crystal  space group  case  functional  result  experiment
ordered PtSe₁.₅Te₀.₅  P3m1  2D sheet, number of layers: 1  DFT (LDA)  cleavage energy 0.61 J/m²  -
In₅BN₆  Cm  neutral In interstitial (Inᵢ), calculated in a cell of 36 atoms  PBE+D3(BJ)  calculated widest gap near the Fermi level 0.212 eV; calculated gap between filled and empty levels 0.000 eV  -
In₄Ga₂PNAs₄  C222  -  DFT-PBE  volume 24.5 Å³ per atom  -
Li6VBr7Cl  I4mm  -  DFT-PBE  net moment 0.20 μB per atom  -
B2 YRh  Pm3̄m  -  DFT-PBEsol  energy of formation -0.83 eV per atom  formation enthalpy = -152 kJ/mol (298 K, high temperature calorimetry)
WSn₂(0001)  P6₂22  15.0 Å thick layer  PET-OMAD-S (machine-learned potential)  surface energy 0.80 J/m²  -
3R-niobium diselenide  R3m  2D sheet, thickness of 2 layers  DFT (LDA)  work function 5.83 eV  NbSe2 (P63/mmc): work function = 5.9 eV
CdI2-type magnesium dichloride  -  -  PBE+D3(BJ)  elastic constant C44 4.89 GPa; Poisson's ratio (Hill average) 0.258  -